Simulation summary

Calculations on TaSe2 in R-3m (+1% biaxial strain in the (0001) plane) with rVV10 yield a lowest optical phonon frequency at Γ (imaginary shown as negative) of 133.8 1/cm.

Calculations on 3R-WS2 in R3m (at 0.5 GPa) with rev-vdW-DF2 yield a lowest optical phonon frequency at Γ (imaginary shown as negative) of 292.1 1/cm, a direction-averaged lattice contribution to the thermal conductivity at 300 K of 120.8 W/(m·K), a 300 K lattice thermal conductivity (LTC) transverse to the c axis of 179.2 W/(m·K), a lattice thermal conductivity in the c direction at 300 K of 3.995 W/(m·K) and a mean κ_lat of the monoisotopic crystal at T = 300 K of 167.1 W/(m·K). In experiments on WS2 (P63/mmc) at ambient pressure, the thermal conductivity is 53 W/(m K) (bilayer), the thermal conductivity is 124 W/(m K) (in the basal plane, 295 K) and the thermal conductivity is 2.9 W/(m K) (along c, 295 K, frequency-domain thermoreflectance).

Calculations on Rb2LuScS4 in P-3m1, no. 164 with r2SCAN yield a lowest optical phonon frequency at Γ (imaginary shown as negative) of 46.69 1/cm, a ⟨ε∞⟩ of 4.823, a zero-frequency electronic refractive index (directional average) of 2.196 and a linear birefringence (e-ray index minus o-ray index) of -0.254.

With HSEsol, we obtain for copper germanium sulfide in Imm2, no. 44 a lowest optical phonon frequency at Γ (imaginary shown as negative) of 70.70 1/cm.

With MACE-MPA-0 (machine-learned potential), we obtain for NbVFe in Imma, no. 74 (lattice parameters set to NbMnFe values) a lowest optical phonon frequency at Γ (imaginary shown as negative) of 129.2 1/cm.

With PBEsol, we obtain for CrMnCoSi in F-43m, no. 216 (remark: doubtful) a lowest optical phonon frequency at Γ (imaginary shown as negative) of 254.0 1/cm.

With rVV10, we obtain for AsF4 in P1, no. 1 (under 1.5 GPa pressure) a lowest optical phonon frequency at Γ (imaginary shown as negative) of 60.74 1/cm.

With PET-OMat-S+D3(BJ) (machine-learned potential), we obtain for Cd2Sn2PAs3 in C2, no. 5 a lowest optical phonon frequency at Γ (imaginary shown as negative) of 38.28 1/cm.

With MACE-MPA-0 (machine-learned potential), we obtain for Ga5AlP4Sb2 in Pmm2 (+1.5% biaxial strain in the (001) plane, other dimensions held) a lowest optical phonon frequency at Γ (imaginary shown as negative) of 52.89 1/cm.

With rVV10, we obtain for Cu2CrS4 in P-42m, no. 111 (biaxial ε∥ = +1%, (001) plane) a lowest optical phonon frequency at Γ (imaginary shown as negative) of 89.60 1/cm.

With PBEsol+D3(BJ), we obtain for Cs2AlCl5 in P4/mmm, no. 123 a lowest optical phonon frequency at Γ (imaginary shown as negative) of 55.95 1/cm.

With SevenNet-l3i5 (machine-learned potential), we obtain for YNiAuZn in R3m, no. 160 (+2.25% equibiaxial strain in (0001), other strain components zero) a lowest optical phonon frequency at Γ (imaginary shown as negative) of 88.93 1/cm.

With PBEsol, we obtain for MgCdZn2Se2S2 in C2, no. 5 (-2.25% equibiaxial strain in (001), other strain components zero) a lowest optical phonon frequency at Γ (imaginary shown as negative) of 57.29 1/cm.

With rVV10, we obtain for phosphorus trichloride in P63, no. 173 (under 1 GPa pressure) a lowest optical phonon frequency at Γ (imaginary shown as negative) of 63.79 1/cm.

With SevenNet-0 (machine-learned potential), we obtain for Pd9InSb2 in P-3m1 (+2.25% shear strain between [0001] and [1-100]) a lowest optical phonon frequency at Γ (imaginary shown as negative) of 24.39 1/cm.

With r²SCAN+D3(BJ), we obtain for BeAg2TiS4 in I-42m, no. 121 a lowest optical phonon frequency at Γ (imaginary shown as negative) of 47.22 1/cm, a ⟨ε∞⟩ of 7.655 and a zero-frequency electronic refractive index (directional average) of 2.767.

With HSE06, we obtain for SiGe4C in P3m1, no. 156 (ε_[1-100] = +2.25%, uniaxial) a lowest optical phonon frequency at Γ (imaginary shown as negative) of 68.87 1/cm.

Calculations on NaAgCdGeSe4 in I-4, no. 82 (+1% strain along the [100] axis, no transverse cell relaxation) with HSE06 yield a lowest optical phonon frequency at Γ (imaginary shown as negative) of 34.94 1/cm.

Calculations on dipotassium disulfide in Immm, no. 71 with PBEsol (remark: doubtful: it relaxed to a cell whose proportions differ from the given one's by over 8%) yield a lowest optical phonon frequency at Γ (imaginary shown as negative) of 96.95 1/cm, a ⟨ε∞⟩ of 2.970 and a zero-frequency electronic refractive index (directional average) of 1.723.

Calculations on BeCdSeTe in Pmm2, no. 25 (biaxial ε∥ = +1%, (100) plane) with PBEsol yield a lowest optical phonon frequency at Γ (imaginary shown as negative) of 64.86 1/cm.

With BEEF-vdW, we obtain for CuInTe2 in I-42d a lowest optical phonon frequency at Γ (imaginary shown as negative) of 45.89 1/cm.

Calculations on Cs2TiBr4Cl2 in I4/mmm, no. 139 with PBEsol yield a lowest optical phonon frequency at Γ (imaginary shown as negative) of 30.78 1/cm, a ⟨ε∞⟩ of 3.833 and a zero-frequency electronic refractive index (directional average) of 1.958.

With vdW-DF2, we obtain for B20 cobalt monosilicide in P213, no. 198 (ε_[111] = +3%, uniaxial) a lowest optical phonon frequency at Γ (imaginary shown as negative) of 132.6 1/cm.

With HSE06, we obtain for ZrCu2Ga2 in I4/mmm, no. 139 a lowest optical phonon frequency at Γ (imaginary shown as negative) of 90.56 1/cm.